Na6Np2O7N (space group Cm), middle pair | PBEsol | total spin magnetic moment of the cell: 6 Bohr magnetons | largest atomic spin magnetic moment: 1.591 Bohr magnetons
Ru3IrNiAl5 (space group P4mm), Cu substitutional on Ni (Cu_Ni), 1 out of 4 | r2SCAN | unit-cell parameter a: 2.987 Å | c-axis length: 14.63 Å | mean dopant-site bond length (CN = 14): 2.731 Å | relative change in volume per atom: 0.424 %
SrRhAuGa2 (space group P4/nmm) | r²SCAN+SOC | mean density of states in a window of roughly ±0.4 eV centred on EF: 0.381 states/eV per atom
Pb6SSeTe4 (space group P1), In substituting for Pb (next to 2 S and 4 Te), 1 in 18 | HSE06 (remark: doubtful: it includes the strain energy of another functional's geometry) | substitution energy E_sub: 0.65 eV
MgZnO2 (010) (space group Pmc21), 5.6 Å slab | WC (remark: doubtful: it includes the strain energy of another functional's geometry) | surface energy per unit area: 1.39 J m⁻²
TiNbCAs (space group P-3m1), (11-20) surface, 6.5 Å film | HSE06 | calculated VBM–CBM gap: 0.00 eV
B3 beryllium sulfide, Te substitutional on Be (Te_Be), 1 out of 27 | HSE06 | calculated max. energy gap near EF: 1.585 eV | calculated highest occupied to lowest unoccupied eigenvalue gap: 1.585 eV; vs measured: undoped BeS (F-43m): band gap 5.5 eV
CsNaHgTe2 (space group I-4m2), neutral Te on the Hg site (Te_Hg), 45-atom host supercell | HSE06 | calculated max. energy gap near EF: 1.174 eV | calculated highest occupied to lowest unoccupied eigenvalue gap: 1.174 eV
NbVCo2Ge2 (space group Pm) | PBEsol | calculated max. energy gap near EF: 0.704 eV | calculated highest occupied to lowest unoccupied eigenvalue gap: 0.704 eV
Cd2Zn3SSe4 (space group R3m), Mg substitutional on Cd (Mg_Cd) (next to 3 S and 1 Se), 1 out of 8 | HISS | calculated max. energy gap near EF: 2.344 eV | calculated highest occupied to lowest unoccupied eigenvalue gap: 2.344 eV
Ca2AlBiO6 (010) (space group P21/c), 5.6 Å slab | TM | IP: 5.10 eV
Rb9BaCu2Sb4 (space group P1), dopant pair: middle | HSE12 (remark: doubtful: the moment doesn't fit the electron count, so bands are partly filled on this k-mesh) | calculated max. energy gap near EF: 1.036 eV | calculated highest occupied to lowest unoccupied eigenvalue gap: 0.000 eV | total spin magnetic moment of the cell: 1.001 Bohr magnetons | largest atomic spin magnetic moment: 0.138 Bohr magnetons
SrAgGe3 (space group I4mm), neutral vacant Sr site (Va_Sr), 25-atom host supercell | r2SCAN | average outward displacement of the defect's nearest neighbors: -0.020 Å | largest atomic shift in the host crystal: 0.056 Å
Ca2ZnNSb (space group P4/mmm), neutral Zn on the Ca site (Zn_Ca), 30-atom host supercell | r2SCAN | largest atomic shift in the host crystal: 0.474 Å
Ca2SnS2O2 (space group Pbam) | LDA (remark: doubtful: it includes the strain energy of another functional's geometry) | E_f: -2.08 eV atom⁻¹
W3Mo2Si10 (space group I4/mmm) | PET-MAD-S 1.6 (machine-learned potential) | B0: 198 GPa
In3AlAs2Sb2 (space group R3m) | SOGGA | E_f: -0.06 eV atom⁻¹
CaSnN2 (space group I-42d), C substitutional on N (C_N), 1 out of 16 | r2SCAN | total spin magnetic moment of the cell: 1 Bohr magnetons | largest atomic spin magnetic moment: 0.557 Bohr magnetons
CrNiGe (space group Cmcm), neutral O interstitial defect (O_i), 24 atoms per supercell, pure elements as reference | r2SCAN | defect formation enthalpy ΔHf: -0.08 eV
Au6Cu5 (space group Immm), Ag substitutional on Au (Ag_Au) (next to 5 Au and 6 Cu), 1 out of 18 | PBEsol | substitution energy E_sub: 0.20 eV
Zr2Cu2P3 (space group P-1), neutral vacant Cu site (Va_Cu) (6-fold site), 28-atom host supercell | r2SCAN | average outward displacement of the defect's nearest neighbors: -0.049 Å | largest atomic shift in the host crystal: 0.101 Å
AgAl7 (space group Fm-3m), Cd substituting for Ag, 1 in 4 | r²SCAN+SOC | substitution energy E_sub: 0.45 eV
BiYO3 (space group Pna21) | HSE06 | calculated VBM–CBM gap: 4.27 eV; vs measured: BiYO3 (defective fluorite-type cubic, Fm-3m): smallest direct gap 3.6 eV (film, spectroscopic ellipsometry and optical transmission)
Au12AgZn3 (space group P4/mmm), neutral vacant Au site (Va_Au) (site 4 of 5), 32-atom host supercell | AM05 | mean density of states in a window of roughly ±0.4 eV centred on EF: 0.280 states/eV per atom
ZrSnGeSiO8 (space group Pm) | MS1 (remark: doubtful: it includes the strain energy of another functional's geometry) | mixing enthalpy with respect to P2/m Sn2GeSiO8 and P2/m Zr2GeSiO8: -0.353 meV/atom
La2Rh2In (space group P4/mbm) | SOGGA | mean density of states in a window of roughly ±0.4 eV centred on EF: 0.670 states/eV per atom
Zr2VTe6, neutral vacant Te site (Va_Te) (next to 3 Zr) in a sheet, 27 atoms per supercell, pure elements as reference | TM (remark: doubtful: it includes the strain energy of another functional's geometry) | defect formation enthalpy ΔHf: 2.22 eV
Sr4SbBr5 (010) (space group C2/m), 6.9 Å slab | HISS | calculated minimum direct energy gap: 0.988 eV
Cd2SnSiP4 (space group I-4) | MS1 | directional harmonic mean hole mass ⟨1/mh*⟩⁻¹: 0.343 m₀
LaScPd2 (110) (space group P4/mmm), 7.2 Å slab | r2SCAN | mean density of states in a window of roughly ±0.2 eV centred on EF: 0.692 states/eV per atom
HfZr4NbN6 (space group P3m1), Se substitutional on N (Se_N) (site 6 of 6), 1 out of 18 | HSE03 | mean density of states in a window of roughly ±0.4 eV centred on EF: 0.290 states/eV per atom
Zn3Ga2Ge3N8 (space group P-4), neutral Ga vacancy (site 2 of 2), 32-atom cell | r2SCAN | average outward displacement of the defect's nearest neighbors: 0.174 Å | largest atomic shift in the host crystal: 0.178 Å